DFT results

MgAl2As2S4 (space group P-3m1) by optB86b-vdW => density 3.00 g/cm³, energy above competing phases 47 meV/atom
InSb3Te2 (space group P-3m1) by r2SCAN+rVV10 => density 6.79 g/cm³, energy above competing phases 87 meV/atom, cohesive energy 2.78 eV/atom, states at Fermi level 0.29 per eV per atom
InHfS4Cl (space group Pmmn) by r2SCAN+rVV10 => density 4.73 g/cm³, energy above competing phases 23 meV/atom, cohesive energy 4.52 eV/atom
SrCuSF (space group P4/nmm) by r²SCAN => computed band gap 2.04 eV [expt.: band gap = 3.1 eV]